DFT results

Q: What does r²SCAN give for TaFeRu2 in Fm-3m?
A: The formation energy from the elements is -0.31 eV atom⁻¹.

Q: What does r2SCAN+rVV10 give for LiBaInAs2 in I-4m2?
A: The formation energy from the elements is -0.98 eV atom⁻¹.

Q: What does r2SCAN+U give for Mg2ScCr3O8 in C2?
A: The formation energy from the elements is -2.87 eV atom⁻¹.

Task: estimate the HSEsol result for LaYCl3 in C2/m.
Answer: formation energy from the elements -2.12 eV atom⁻¹

Q: What does r2SCAN+rVV10 give for lithium boron nitride (Li3BN2) in C2/m?
A: The formation energy from the elements is -0.95 eV atom⁻¹.
Experimentally, Li3BN2 (phase not stated) has a formation enthalpy of -534.5 kJ/mol (298 K, oxide melt solution calorimetry).

Task: estimate the r²SCAN result for hollandite KIr4O8 in C2/m.
Answer: formation energy from the elements -0.98 eV atom⁻¹

Task: estimate the r²SCAN result for KPmF4 in P4/mmm.
Answer: formation energy from the elements -4.00 eV atom⁻¹

Task: estimate the r²SCAN result for pyrite iridium oxide.
Answer: formation energy from the elements -0.87 eV atom⁻¹
In experiments on IrO2 (P42/mnm), the formation enthalpy is -242 kJ/mol.

Q: What does r2SCAN+U give for Tl2Mn(H2P2O7)2(O2) in C2/m?
A: The formation energy from the elements is -1.82 eV atom⁻¹.

Task: estimate the GGA-PBE result for lacunar spinel GaV4Se8 in F-43m.
Answer: formation energy from the elements -0.74 eV atom⁻¹

Task: estimate the GGA-PBE result for NpCu2Ge2 in I4/mmm.
Answer: formation energy from the elements -0.19 eV atom⁻¹

Q: What does HSE give for LuBiWO6 in Pc?
A: The formation energy from the elements is -2.34 eV atom⁻¹.

Q: What does GGA-PBE give for Fe2H in Pnnm?
A: The formation energy from the elements is 0.08 eV atom⁻¹.

Task: estimate the r2SCAN+U result for Ni3O2(AsO4) in P-1.
Answer: formation energy from the elements -1.28 eV atom⁻¹

Q: What does r2SCAN+D4 give for mercurous bromide (HgBr) in I4/mmm?
A: The formation energy from the elements is -0.51 eV atom⁻¹.
Experimentally, it has a formation enthalpy of -206.9 kJ/mol for Hg2Br2, or -0.5361 eV/atom (compiled standard thermodynamic table).

Q: What does r2SCAN+U give for K2AgNiF6 in P4/mbm?
A: The formation energy from the elements is -2.36 eV atom⁻¹.